DFT results

We ran DFT-LDA on Nb2PtPd (P4/mmm) and found that its E_form is -0.50 eV/atom. When NiPtSn2 (P-3m1) is calculated with GGA-PBEsol, the Debye temperature derived from elastic moduli is 273.4 K. When Zr5WC3 (P3m1) is calculated with r2SCAN meta-GGA, the E_form is -0.58 eV/atom. When ZrNiSb (P6_3mc) (keeping the TiNiSb lattice) is calculated with DFT-LDA, the electronic density of states near the Fermi level (within about 0.2 eV) is 0.473 states/eV per atom. We ran HISS on TlErTe2 (R-3m) (remark: not the ground state; doubtful: the run may have ended in a false, metastable or unconverged electronic or spin state) and found that its electronic density of states near the Fermi level (within about 0.2 eV) is 1.010 states/eV per atom, its spin polarization around the Fermi energy is -73.65 % and its highest spin magnetic moment among all atomic sites is 2.449 μ_B. We ran GGA-PBEsol on NbMoSi (Ima2) (remark: without LO-TO splitting) and found that its highest-frequency Γ mode without LO–TO splitting is 449 cm⁻¹. When KLiSe6At2 (R3) is calculated with PBE0, the computed bandgap energy is 2.48 eV. We ran GGA-PBEsol on K2MgCdSb2 (P-4m2) (remark: without LO-TO splitting) and found that its highest-frequency Γ mode without LO–TO splitting is 238 cm⁻¹. We ran revTPSS on AgInTe2O8 (C2/m) and found that its mean atomic volume is 16.4 Å^3/atom. When YAlF6 (Fm-3m) (-3% biaxial strain in the (001) plane) is calculated with HSE06 hybrid DFT, the mean atomic volume is 14.9 Å^3/atom. We ran HSEsol on SrCa2Ga4 (Immm) (remark: doubtful: differences from other cells or methods may come from unequal k-meshes, smearings or other settings; without LO-TO splitting) and found that its highest-frequency Γ mode without LO–TO splitting is 222 cm⁻¹. We ran RPA@r2SCAN on lithium niobate-type zinc metagermanate and found that its E_form is -1.77 eV/atom. We ran GW (G0W0@PBE) on Al3P2As (P3m1) and found that its computed smallest direct gap is 3.142 eV. We ran GGA-PBEsol on CaMgAg (I4mm) and found that its elastic stiffness constant C33 is 48.73 GPa, its elastic stiffness constant C44 is 27.80 GPa, its direction-averaged ω_p is 5.247 eV, its in-plane Drude plasma frequency is 5.370 eV, its bare c-axis plasma frequency ω_p,c is 4.993 eV and its product of resistivity and electron mean free path, averaged over directions is 13.74 10⁻¹⁶ Ω m². We ran SevenNet-0 (machine-learned potential) on CaCu (Cmcm) (keeping the SrCu lattice) (remark: without LO-TO splitting) and found that its highest-frequency Γ mode without LO–TO splitting is 175 cm⁻¹. We ran r2SCAN+D3(BJ)-ATM on Sr2AlAsO6 (Fm-3m) (uniaxial ε_[111] = +2%, ε_⊥ = 0) and found that its ΔE vs. the undeformed cell is 5.423 meV per atom and its stress along the uniaxial loading direction (positive for tension) is 7.983 GPa. When rock-salt lead monotelluride is calculated with WC, the computed bandgap energy is 0.73 eV. Experimentally, PbTe (Fm-3m) has a band gap of 0.31 eV (rock salt, 300 K). We ran r2SCAN+D3(BJ)-ATM on zinc-blende ZnS (F-43m) (strained +4.5% in shear between [110] and [001]) and found that its static dielectric constant ε_0 is 8.4. Measurements on unstrained ZnS (sphalerite, F-43m) find a static permittivity of 8.3 (at 10^12 Hz). When Sc3In2YN6 (P2/m) is calculated with r2SCAN meta-GGA, the isotropic shear modulus μ (Hill approximation) is 122.7 GPa, the Young's modulus (Voigt–Reuss–Hill average) is 303.4 GPa, the Poisson's ratio ν_H in the Hill approximation is 0.237, the aggregate compressional wave velocity V_P is 7.719 km/s and the transverse elastic wave velocity in the polycrystal is 4.532 km/s. We ran GGA-PBEsol on Al5P4Sb (I-4) (under biaxial strain of -1.5% in the (001) plane) and found that its ΔE vs. the undeformed cell is 3.706 meV per atom and its average in-plane stress (σ_xx + σ_yy)/2 (tensile > 0) is -1.800 GPa. When stannite Cu2HgSnSe4 (I-42m) (+0.5% uniaxial strain along [110]) is calculated with GGA-PBEsol, the mean atomic volume is 24.2 Å^3/atom. In experiments on unstrained Cu2HgSnSe4 (I-42m), the volume is 24.25 Å³/atom (diffraction). When Ag6As2O6SeS (R3) is calculated with r2SCAN+D3(BJ) (remark: without LO-TO splitting), the highest-frequency Γ mode without LO–TO splitting is 1040 cm⁻¹. We ran r2SCAN+rVV10 on TiAg (Pmma) and found that its mean atomic volume is 16.9 Å^3/atom. When TiAg (P4/mmm) is measured, the volume is 17.17 Å³/atom (diffraction). We ran HSE06 hybrid DFT on SrCaPb2TeS3 (Pm) (keeping the SrCaSn2TeS3 lattice) and found that its computed smallest direct gap is 2.267 eV. When MgZn4Se5 (R3m) is calculated with GGA-PBEsol, the E_form is -0.77 eV/atom. When CdB2ZrS3O3 (P1) is calculated with AM05 (remark: doubtful), the direction-averaged hole mass m_h (harmonic mean) is 2.179 m_e. We ran GGA-PBEsol on Ag2HgGeTe4 (I-4) (under biaxial strain of -1.5% in the (001) plane) and found that its mean atomic volume is 31.0 Å^3/atom. We ran PET-OMAD-S (machine-learned potential) on GaAl2BP4 (Amm2) and found that its direction-averaged lattice contribution to the thermal conductivity at 300 K is 29.41 W/m-K and its average lattice thermal conductivity of the isotopically pure crystal at 300 K is 30.17 W/m-K. We ran SevenNet-l3i5 (machine-learned potential) on δ′-NbN (P63/mmc) (+1.6% uniaxial strain along [0001], other dimensions held) and found that its lowest zone-center optical phonon frequency (negative if imaginary) is 157.1 cm⁻¹. We ran DFT-LDA on SbSe5 (P2/m) and found that its electronic density of states near the Fermi level (within about 0.4 eV) is 0.356 states/eV per atom and its highest Γ-point phonon frequency of the simulation cell is 201.2 cm⁻¹. When CaAg2GeS4 (I222) (+0.75% uniaxial strain along [100]) is calculated with HSE06 hybrid DFT (remark: without LO-TO splitting), the highest-frequency Γ mode without LO–TO splitting is 393 cm⁻¹. We ran r2SCAN meta-GGA on YAgZrS4 (Imma) and found that its lowest zone-center optical phonon frequency (negative if imaginary) is 52.36 cm⁻¹, its direction-averaged lattice contribution to the thermal conductivity at 300 K is 2.056 W/m-K and its average lattice thermal conductivity of the isotopically pure crystal at 300 K is 2.061 W/m-K.